Simulation summary

formula	symmetry	system	expt.	method	remark	result
NiO	R$\bar{3}$m	-	NiO (Fm-3m): volume 9.12 Å³/atom (diffraction)	revTPSS	-	average volume per atom 9 Å³ per atom
Ba$_{2}$HfPbO$_{6}$	P4/mmm	-2.4% uniaxial strain along [001]	-	PBEsol	-	electron effective mass m* 0.19 m₀
Na$_{5}$LiF$_{6}$	C2/m	-0.5% uniaxial strain along [100]	-	PBEsol	-	calculated E$_{g}$ (direct) 6.361 eV
ZrWS2	Pmm2	-2% uniaxial strain along [010]	-	GFN1-xTB (tight binding)	doubtful: it relaxed to a cell whose proportions differ from the given one's by over 8%	average volume per atom 18 Å³ per atom
Rb3BiSbCl9	P3m1	-	-	PBE	-	D$_{calc}$ 3.082 g/cm^3; mean NN distance 2.843 Å; lattice constant a 7.727 Å; c-axis lattice parameter 9.443 Å; ⟨d$_{NN}$⟩ (Rb site, 12-fold coordination) 3.869 Å
hcp Y	-	-	-	PBEsol	-	(ρλ)_ab 13.90 10⁻¹⁶ Ω m²; ρ$_{0λ}$ along c 6.159 10⁻¹⁶ Ω m²
Cd$_{2}$AsF	R$\bar{3}$m	at 10 GPa	-	PBEsol	-	D$_{calc}$ 8.499 g/cm^3; mean NN distance 2.555 Å; average distance from the Cd site to its first coordination shell 2.793 Å
InBP$_{2}$	P3m1	-	-	PET-OMat-S (machine-learned potential)	-	compression modulus 80 GPa
V$_{3}$BiSb	R$\bar{3}$m	+1% biaxial strain in the (0001) plane	-	LDA	-	density of states within about 0.2 eV of the Fermi energy 1.130 states/eV per atom
BaSrTi$_{2}$O$_{6}$	Amm2	+0.5% biaxial strain in the (010) plane	-	PBEsol	-	distance from titanium to the furthest atom in its first coordination sphere 2.089 Å; strain perpendicular to the (010) plane -0.236 %
FeNi$_{3}$S$_{8}$	R$\bar{3}$	-	-	PBE	doubtful: it includes the strain energy of another functional's geometry	E$_{form}$ -0.3 eV per atom
BaSrSnTiO$_{6}$	Pmm2	-	-	LDA	-	total (electronic + ionic) dielectric constant 38
BaCd2PAs	P4mm	-	-	PBE	-	min. optical phonon freq. at Γ (imag. as negative) 49.32 cm^-1
Cs$_{2}$TlBiI$_{6}$	Fm$\bar{3}$m	-	-	SevenNet-l3i5 (machine-learned potential)	-	average volume per atom 53 Å³ per atom
Co$_{4}$Al$_{3}$Fe	Im$\bar{3}$m	-	-	LDA	-	density of states within about 0.2 eV of the Fermi energy 0.494 states/eV per atom; spin polarization ratio near the Fermi energy 44.90 %; largest on-site spin moment 2.561 μ_B
Sn$_{3}$SiO$_{8}$	C2/m	-	-	mBJ	-	calculated band-gap energy 2.8 eV